Compound & Symmetry & System & experimental value & Theory & Remark & Result \\
\hline
hexagonal boron nitride & - & - & - & rev-vdW-DF2 & - & lowest q = 0 optical phonon frequency ν$_{opt}$ (minus sign if imaginary) 36.07 cm⁻¹ \\
orthorhombic Ru$_{2}$Cl$_{3}$Br$_{3}$ & Amm2 & +1% [100] uniaxial strain & - & vdW-DF-C09 & - & atomic volume 22.5 Å³ per atom \\
rhombohedral SnSi$_{4}$CGe$_{4}$ & R3m & - & - & PET-MAD-S 1.6 (machine-learned potential) & - & ΔH$_{f}$ 0.30 eV/atom \\
β-ferrous sulfate & - & +1% [001] uniaxial strain & unstrained FeSO4 (orthorhombic, Cmcm): ordered moment = 4.1 μB (for Fe, 4.2 K) & GGA-PBEsol & - & maximum local spin moment 3.595 μ_B; strain energy 0.222 meV/atom; tension-positive uniaxial stress 0.837 GPa \\
GaCu2Zn & P4/mmm & on the lattice of NiCu2Zn & - & GGA-PBE & without LO-TO splitting & highest optical phonon frequency at Γ 263 cm⁻¹ \\
In2Ga3AlN6 & Cm & - & - & MACE-MPA-0 (machine-learned potential) & without LO-TO splitting & highest optical phonon frequency at Γ 704 cm⁻¹ \\
body-centered cubic titanium & - & - & - & revPBE & - & D(E) averaged from about 0.2 eV below to about 0.2 eV above E$_{F}$ 2.313 states/eV per atom; avg. Fermi velocity v$_{F}$ 2.950 10⁵ m/s \\
InGaAsSb & Pmm2 & - & - & GGA-PBE & - & ΔH$_{f}$ -0.18 eV/atom \\
hexagonal potassium antimonide & - & - & volume = 42.02 Å³/atom (diffraction) & PET-OMat-S (machine-learned potential) & - & atomic volume 44.2 Å³ per atom \\
SnTi2O6 & C2 & +1% biaxial strain in the (001) plane & - & rigid-ion Morse (force field) & doubtful: this method may have relaxed the cell to another structure than the given one & strain energy 0.804 meV/atom; avg. in-plane stress (+ = tension) 0.622 GPa \\
monoclinic Mg$_{3}$Zn$_{5}$S$_{8}$ & Pm & (100) biaxial strain, ε = +1% & - & r²SCAN & - & average electron effective mass 0.22 m₀ \\
orthorhombic MnPdPtNi & Pmmm & constrained to the MnCoPtNi lattice & - & GGA-PBE & - & avg. Fermi velocity v$_{F}$ 3.105 10⁵ m/s; maximum local spin moment 3.415 μ_B; direction-averaged Drude plasma frequency 5.835 eV; directionally averaged resistivity–mean free path product 7.449 10⁻¹⁶ Ω m² \\